Computed values

cristobalite-type phosphorus oxynitride (I2$_1$2$_1$2$_1$, orthorhombic) by DFT-PBEsol => ΔH$_f$ -1.2 eV/atom; vs measured: PON (alloy, I-42d): formation enthalpy -371.7 kJ/mol (298 K, high-temperature solution calorimetry in sodium molybdate melt)
lithium thallium indium chloride (LiTl$_2$InCl$_6$) (I4/m, tetragonal) by DFT-HSE06 => theoretical direct band gap 4.68 eV
Si: silicon with 2 B and 1 N added, and 2 Si removed, in charge state −1, structure 1de0ff by DFT-r2SCAN => total energy change from the initial state -0.65 eV
spinel Y$_2$CdTe$_4$ by DFT-r2SCAN => total magnetic moment per atom 0.0 Bohr magnetons per atom
YSbTe (I4/mmm, tetragonal), face: (0 0 1) by r²SCAN+rVV10 => area-weighted mean surface energy from the Wulff construction 0.61 J/m², surface area fraction of the dominant form on the equilibrium crystal shape 34 %, equilibrium morphology flatness 1.24, elongation of the Wulff shape 1, Wulff crystal sphericity 0.87, formation energy of a 5 nm nanoparticle -1.137 eV/atom
Li$_2$Cu$_2$SiS$_4$ (Pnma, orthorhombic) by r²SCAN+rVV10 => ΔH$_f$ -0.9 eV/atom
SrPt2Si2 (P4/nmm) by DFT-r2SCAN => volumetric mass density 9.68 g/cm3, ΔE vs. competing phases 26 meV atom⁻¹, cohesive energy (E$_{coh}$) 5.47 eV/atom, density of states at the Fermi energy 0.42 per eV per atom
barium lanthanum nitride (Ba$_2$LaN$_2$) (R$\bar{3}$m, rhombohedral) by r²SCAN+rVV10 => exfoliation energy 48.1 meV/Å²
Li2Ca4O5 (P-3m1) by an optimally tuned hybrid (PBE-based) => theoretical smallest vertical gap minus fundamental gap at the optimally tuned hybrid level 0.43 eV, optimally tuned α$_{SR}$ 29.7 %, spatial spread of the Wannier orbital on which the hybrid functional is tuned 1.15 Å²
indium oxychloride (P4/nmm, tetragonal) by r²SCAN+rVV10 => volumetric mass density 5.95 g/cm3, ΔE vs. competing phases 173 meV atom⁻¹, cohesive energy (E$_{coh}$) 3.81 eV/atom; vs measured: InOCl (Pmmn): density 4.64 g/cm³
sodium aluminum bromide (Na$_3$AlBr$_6$) (R$\bar{3}$, rhombohedral) by r²SCAN+rVV10 => ΔH$_f$ -1.5 eV/atom
PrOs2B2 (Fddd), (111) surface by RPBE => RPBE molecular adsorption energy of N$_2$ -1.05 eV
AgGeIO$_6$ (P312, trigonal) by r²SCAN+rVV10 => volumetric mass density 5.90 g/cm3, ΔE vs. competing phases 53 meV atom⁻¹, cohesive energy (E$_{coh}$) 3.66 eV/atom
Ca–P in 4 nm of Al1Ga17In18N36 by VASP (PBE+U) => trap level above the valence band edge 0.8002 eV, decimal logarithm of the non-radiative Shockley–Read–Hall lifetime -8.05 s, internal quantum efficiency (IQE) at a current density of 1000 A/cm² 32.3 %
antimony pentoxide (C2/c, monoclinic) by DFT-r2SCAN => total magnetic moment per atom 0.0 Bohr magnetons per atom
0.97 µm thick Ga$_3$InP$_4$ layer with a doping concentration of 1 × 10¹⁶ cm⁻³ by diode avalanche simulation with ionisation coefficients from HSE06-matched PBE bands and PBE phonons => reverse bias at breakdown 52.0 V